C11H24N2O4 (P1): calculated and measured properties

Volume
- calculated, r²SCAN+rVV10: 7.67 Å³/atom
- expt.: 8.18 Å³/atom (150 K, diffraction)